Simulation summary

crystal, space group, system, functional, remark, result, expt.
RuAl2, I4/mmm, "+1% biaxial strain in the (001) plane, other dimensions held", optB88-vdW, -, computed band gap 0.00 eV, "unstrained RuAl2 (Fddd): band gap = 0.3 eV (polycrystal, 95% dense, Arrhenius fit of resistivity above 500 K)"
KLaSn2O6, P4/mmm, -, r2SCAN+rVV10, doubtful, hole mass (harmonic mean over directions) 2.018 m_e, -
La (lanthanum metal), "Im-3m, cubic", -, PW91, doubtful: it includes the strain energy of another functional's geometry, energy relative to the hcp structure 101.9 meV/atom, -
BaSr2Ti3O9, P-3m1, +2.25% biaxial strain in the (0001) plane, rigid-ion Morse (force field), -, "energy relative to the unstrained cell 13.92 meV/atom; mean in-plane stress, positive in tension 7.723 GPa", -
Zn2Te3O8, "C2/c, monoclinic", -, LAK, -, mean electron mass 1.74 electron masses, -
ordered Si0.5Ge2.5P4, "Pm, monoclinic", -, DFT-PBEsol, -, energy of formation 0.20 eV per atom, -
S3O4, "Pmmm, orthorhombic", -, PBE+D3(BJ), doubtful, density of states within about 0.4 eV of the Fermi level 0.445 states/eV per atom, -
GeSSe, "P3m1, trigonal", +1% uniaxial strain along [1-100], r2SCAN+rVV10, -, computed band gap 0.28 eV, -